Simulation summary

Pt2PdCu3 (space group P4/mmm, no. 123) was studied in EAM (force field) (remark: doubtful: it relaxed to a cell whose proportions differ from the given one's by over 8%; without LO-TO splitting), where its highest Γ-point phonon frequency equals 241 1/cm.
Within PBEsol, Ba2ZrS2Te2 (space group I4/mmm, no. 139) (remark: without LO-TO splitting) is found to have a highest Γ-point phonon frequency of 334 1/cm.
Ti2MoCu (space group P4/mmm, no. 123) was studied in EAM (force field) (remark: doubtful: it relaxed to a cell whose proportions differ from the given one's by over 8%; without LO-TO splitting), where its highest Γ-point phonon frequency equals 250 1/cm.
Within r²SCAN, Zn4As2IBr (space group I-4) (remark: without LO-TO splitting) is found to have a highest Γ-point phonon frequency of 297 1/cm.
Na2V2Br5Cl (space group Amm2, no. 38) was studied in PET-OMat-S (machine-learned potential) (remark: not the ground state; without LO-TO splitting), where its highest Γ-point phonon frequency equals 285 1/cm.
Within PBEsol, SrSn3S4 (space group R-3m, no. 166) (remark: without LO-TO splitting) is found to have a highest Γ-point phonon frequency of 249 1/cm.
Within MACE-MPA-0 (machine-learned potential), MgGa2O4 (space group Cmcm, no. 63) (remark: without LO-TO splitting) is found to have a highest Γ-point phonon frequency of 663 1/cm. Experiment gives MgGa2O4 (alloy, Fd-3m) a highest zone-centre phonon of 752.2 cm⁻¹ (Raman).
Within PBEsol, CrN (space group P-62m) (remark: without LO-TO splitting) is found to have a highest Γ-point phonon frequency of 745 1/cm. Experiment gives CrN (Fm-3m) a highest zone-centre phonon of 403 cm⁻¹ (film, 300 K, far-infrared ellipsometry).
Within MACE-MPA-0+D3(BJ) (machine-learned potential), AlCl2I (space group C2/m, no. 12) (at the lattice parameters of GaCl2I) (remark: without LO-TO splitting) is found to have a highest Γ-point phonon frequency of 532 1/cm.
Within Stillinger-Weber (force field), Hg4SSeTe2 (space group P-42m, no. 111) (remark: without LO-TO splitting) is found to have a highest Γ-point phonon frequency of 323 1/cm.
CdHg2ZnTe4 (space group P-4m2) (+1% biaxial strain in the (110) plane) was studied in PBEsol (remark: without LO-TO splitting), where its highest Γ-point phonon frequency equals 172 1/cm.
Within PBEsol, NbRh5 (space group Cmmm, no. 65) (-2.4% biaxial strain parallel to (001)) (remark: without LO-TO splitting) is found to have a highest Γ-point phonon frequency of 272 1/cm.
MgSnS2 (space group P3m1, no. 156) was studied in PBEsol (remark: without LO-TO splitting), where its highest Γ-point phonon frequency equals 327 1/cm.
coesite (SiO2) (+1.2% biaxial strain parallel to (100)) was studied in r²SCAN (remark: without LO-TO splitting), where its highest Γ-point phonon frequency equals 1201 1/cm. In experiments on unstrained SiO2 (rutile (stishovite), P42/mnm), the highest zone-centre phonon is 967 cm⁻¹ (Raman scattering).
Within rVV10, RuTeF (space group P3m1) (remark: without LO-TO splitting) is found to have a highest Γ-point phonon frequency of 283 1/cm.
Within r²SCAN, Zr3Bi2 (space group R-3m, no. 166) (remark: without LO-TO splitting) is found to have a highest Γ-point phonon frequency of 200 1/cm.
Within HISS, MnNiIrPt (space group Pmmm) (on the lattice of VNiIrPt) (remark: doubtful; without LO-TO splitting) is found to have a highest Γ-point phonon frequency of 274 1/cm.
Within MACE-MPA-0 (machine-learned potential), HgZn4S2Te3 (space group R3m) (remark: without LO-TO splitting) is found to have a highest Γ-point phonon frequency of 286 1/cm.
Within PBEsol, SnPb3C2Ge2 (space group Pmm2, no. 25) (remark: without LO-TO splitting) is found to have a highest Γ-point phonon frequency of 475 1/cm.
Ca6PtO8 (space group Fm-3m, no. 225) was studied in PBEsol (remark: without LO-TO splitting), where its highest Γ-point phonon frequency equals 521 1/cm.
Within MACE-MPA-0 (machine-learned potential), Au2ZnGa2 (space group P-3m1, no. 164) (remark: without LO-TO splitting) is found to have a highest Γ-point phonon frequency of 156 1/cm.
Within PET-OMAD-S (machine-learned potential), W8NbMo (space group P-1, no. 2) (-3% biaxial strain parallel to (001)) (remark: without LO-TO splitting) is found to have a highest Γ-point phonon frequency of 264 1/cm.
CsIF6 (space group R-3m, no. 166) was studied in HSE06 (remark: without LO-TO splitting), where its highest Γ-point phonon frequency equals 591 1/cm.
monoclinic Cu2GeS3 (+1.5% biaxial strain parallel to (010)) was studied in PBEsol (remark: without LO-TO splitting), where its highest Γ-point phonon frequency equals 379 1/cm.
Within r²SCAN, Hg4ZnSe2Te3 (space group R3m, no. 160) (-3% biaxial strain in (11-20), no Poisson relaxation) (remark: without LO-TO splitting) is found to have a highest Γ-point phonon frequency of 192 1/cm.
NiAu2CuSn2 (space group Immm, no. 71) (uniaxially strained by +2.25% along [001], zero transverse strain) was studied in PET-OMat-S (machine-learned potential) (remark: without LO-TO splitting), where its highest Γ-point phonon frequency equals 170 1/cm.
BeMg4S3Te2 (space group R3m, no. 160) was studied in SevenNet-l3i5 (machine-learned potential) (remark: without LO-TO splitting), where its highest Γ-point phonon frequency equals 431 1/cm.
Within LDA, BAl3P3As (space group Pm, no. 6) (remark: without LO-TO splitting) is found to have a highest Γ-point phonon frequency of 634 1/cm.
TaSi5C6 (space group P3m1) was studied in r²SCAN (remark: without LO-TO splitting), where its highest Γ-point phonon frequency equals 901 1/cm.
AlCo2Ga (space group Fm-3m, no. 225) was studied in HSE06 (remark: without LO-TO splitting), where its highest Γ-point phonon frequency equals 342 1/cm.
Within PET-OMat-S (machine-learned potential), Ag3NbSeTe3 (space group R3m) (remark: without LO-TO splitting) is found to have a highest Γ-point phonon frequency of 285 1/cm.
La4Pt4SbAs3 (space group Imm2, no. 44) was studied in MACE-MPA-0 (machine-learned potential) (remark: without LO-TO splitting), where its highest Γ-point phonon frequency equals 211 1/cm.